First-principles data

DFT-LDA run on SrCu4As2 (R-3m), (10-10) surface, 6.1 Å film finished: density of electronic states g(E) within roughly 0.2 eV on either side of the Fermi level = 0.377 states/eV per atom
DFT (PBE) run on orthorhombic ordered NbAs0.5P0.5(0 1 0) surface (#44), 5.1 Å thick finished: mean nearest-neighbour (NN) spacing = 2.518 angstrom, vertical distance between the film's topmost and bottommost nuclei = 3.415 angstrom, min. internuclear distance = 2.462 angstrom
SevenNet-l3i5 (machine-learned potential) run on monoclinic ordered Ge0.5Si0.5O2(0 1 0) surface (#7), 15.3 Å thick finished: E_surf = 1.60 J/m2
r2SCAN meta-GGA run on orthorhombic ordered AlP0.25As0.5Sb0.25 (#65) finished: volume per atom = 18.9 A^3/atom
r²SCAN+D4 run on trigonal ordered In0.5Ga0.5N(11-20) surface (#156), 6.7 Å thick finished: ionization potential = 5.64 eV
PET-MAD-S 1.6 (machine-learned potential) run on fluorite CaF2(3 1 1) surface, 9.7 Å thick finished: E_surf = 1.11 J/m2; vs measured: CaF2 (Fm-3m): surface energy = 0.45 J/m² (298 K)
optB88-vdW run on LuSi2 (P6/mmm), neutral Lu vacancy, 36-atom cell finished: density of electronic states g(E) within roughly 0.4 eV on either side of the Fermi level = 0.476 states/eV per atom
r2SCAN meta-GGA run on tetragonal VNbLu2O8 (#82), Eu_Lu (site 2 of 2), 1 in every 4 substituted finished: net spin magnetic moment per cell = 6 μ_B, largest local magnetic moment (spin contribution) = 5.941 μ_B
optB88-vdW run on hexagonal AgCo(11-20) surface (#187), 7.9 Å thick finished: magnetic moment per atom = 0.79 μB/atom
MACE-MPA-0 (machine-learned potential) run on orthorhombic Ni2PtFe(1 1 0) surface (#74), 4.2 Å thick finished: E_surf = 1.67 J/m2
DFT-LDA run on B20 NiSi(0 0 1) surface (#198), 8.9 Å thick finished: electron work function = 4.96 eV; vs measured: NiSi (Pnma): work function = 4.84 eV (approximate value)
DFT (PBE) run on Cs2SnBr3I3 (Fmm2), S substituting for I (site 2 of 2), 16.7% S finished: a = 11.27 angstrom, lattice parameter b = 12.16 angstrom, lattice constant c = 11.45 angstrom, mean separation between the doped site and its nearest neighbour (NN) = 2.411 angstrom, lattice volume change on a per-atom basis = -2.048 %
DFT (PBE) run on orthorhombic Al3P2As (#31) finished: E_form = -0.58 eV per atom
DFT (PBEsol) run on monoclinic Nb5Se2S2 (#12) finished: average nearest-neighbor distance around Se (CN = 6) = 2.679 angstrom
DFT (PBEsol) run on rhombohedral SnPb4Se4Te(11-20) surface (#160), 4.3 Å thick finished: CBM depth below vacuum = 3.38 eV
DFT (PBE) run on orthorhombic TiGeSi(0 1 0) surface (#44), 3.5 Å thick finished: mean nearest-neighbour (NN) spacing = 2.571 angstrom, vertical distance between the film's topmost and bottommost nuclei = 2.338 angstrom, min. internuclear distance = 2.551 angstrom
PET-OMAD-S (machine-learned potential) run on trigonal InTl3Cs4I8 (#164) finished: Θ_D (elastic) = 85.01 K
DFT (PBEsol) run on La4SO3Te2 (C222) finished: mass per unit volume = 6.293 g/cm^3, mean nearest-neighbour (NN) spacing = 2.617 angstrom, a = 5.961 angstrom, lattice parameter b = 13.21 angstrom, lattice constant c = 5.970 angstrom, average nearest-neighbor distance around O (CN = 4) = 2.420 angstrom
r2SCAN meta-GGA run on ordered Ta0.5Nb0.5, (100)-oriented film, t_film ≈ 10 Å, surface ∥ parent {100}_cubic finished: calculated bandgap = 0.00 eV
MACE-MPA-0 (machine-learned potential) run on orthorhombic AlCu2Au(1 1 0) surface (#47), 6.6 Å thick finished: E_surf = 0.84 J/m2
DFT-LDA run on triclinic ordered Ta1.5Nb1.5PN2 (#1) (remark: doubtful: it includes the strain energy of another functional's geometry) finished: E_form = -1.07 eV per atom
DFT (PBEsol) run on AlB2-type TiB2, neutral O_i, supercell of 24 atoms, under boron-rich conditions finished: energy of formation = 2.52 eV
PBEsol+D3 run on wurtzite CdTe (P63mc), (11-20) surface, 6.9 Å film finished: calculated bandgap = 2.09 eV; vs measured: CdTe (P63mc): band gap = 1.47 eV (film, UV-Vis absorption)
DFT-LDA run on In2NP (P3m1), (11-20) surface, 7.6 Å film finished: ionization potential = 5.47 eV
DFT (PBEsol) run on rhombohedral AgCu3O2 (#166) finished: directionally averaged hole effective mass (harmonic mean) = 0.486 mₑ, Hill-averaged shear modulus G_H = 10.64 GPa, E_VRH = 30.68 GPa, largest normal-mode wavenumber at the simulation cell's Brillouin-zone center = 626.3 1/cm, isotropic Poisson ratio (VRH) = 0.442, v_L (polycrystal) = 3.932 km s⁻¹
DFT (PBEsol) run on orthorhombic AgLiF2(1 1 0) surface (#31), 8.5 Å thick finished: calculated minimum vertical band gap = 1.744 eV
DFT (PBEsol) run on orthorhombic Sc3ZrB2C4 (#38) finished: density of electronic states g(E) within roughly 0.4 eV on either side of the Fermi level = 0.300 states/eV per atom, energy relative to the composition-weighted average of Sc2BC2 and Zr2BC2 in their I4/mmm forms = -13.98 meV per atom
PET-MAD-S 1.6 (machine-learned potential) run on ZnCdTe2 (P-4m2) finished: energy relative to the composition-weighted average of ZnTe and CdTe in their F-43m forms = 10.14 meV per atom
r²SCAN+D4 run on γ-GaSe (R3m), neutral Li interstitial, 28-atom cell, Ga-rich (remark: doubtful: it includes the strain energy of another functional's geometry) finished: energy of formation = -0.08 eV
LDA (VWN) run on orthorhombic ordered Ga0.5Al0.5(1 0 0) surface (#39), 4.6 Å thick (remark: doubtful: it includes the strain energy of another functional's geometry) finished: E_surf = 0.89 J/m2
DFT (PBEsol) run on GeSn7 (P-43m), P substituting for Ge, 1 in 4 (remark: doubtful: it includes the strain energy of another functional's geometry) finished: energy of substitution = 0.29 eV
DFT (PBEsol) run on orthorhombic ordered TaAs0.5P0.5 (#44), Nb_Ta (next to 2 As and 4 P), with 25% niobium finished: density of electronic states g(E) within roughly 0.4 eV on either side of the Fermi level = 0.206 states/eV per atom